First-principles data

hexagonal AuCMo2 (P63/mmc, hexagonal) was studied in HISS, where its V/N equals 14 Å³ per atom.

tetragonal AgAlCd2S4 (I-42m, tetragonal) was studied in AM05, where its V/N equals 23 Å³ per atom.

trigonal LaO6SbZr (P312, trigonal) was studied in PET-MAD-S 1.6 (machine-learned potential), where its V/N equals 14 Å³ per atom.

Within GFN1-xTB (tight binding), rhombohedral MoS4W (R3m, rhombohedral) (remark: doubtful: it relaxed to a cell whose proportions differ from the given one's by over 8%) is found to have a V/N of 17 Å³ per atom.

Within PET-OMat-S (machine-learned potential), orthorhombic GeLi2Te3 (Imm2, orthorhombic) is found to have a V/N of 31 Å³ per atom.

Within Tersoff (force field), hexagonal GeSi (P-6m2, hexagonal) (at 6 GPa) is found to have a V/N of 20 Å³ per atom.

L12 Ni3Sn (+3% biaxial strain in the (001) plane) was studied in DFT (r2SCAN), where its V/N equals 13 Å³ per atom. Measurements on unstrained Ni3Sn (Pm-3m) find a volume of 13.03 Å³/atom (diffraction).

monoclinic AsCu2PPt2S4 (Cm, monoclinic) (at 12 GPa) was studied in hybrid DFT (HSE06), where its V/N equals 16 Å³ per atom.